Formula  Symmetry  Functional  V/N [Å³ per atom]  expt.
tetragonal Ba₃In₂O₆  I4/mmm, no. 139  r2SCANh  17  volume = 17.33 Å³/atom (diffraction)
tetragonal LuCu₂O₄  I4₁/a, no. 88  r2SCAN  11  -
orthorhombic Sc₂AsSe  Imma, no. 74  r2SCAN  20  -
rock-salt cadmium sulfide  Fm3̄m, no. 225  HSE06+D3  19  CdS (F-43m): volume = 24.81 Å³/atom (diffraction)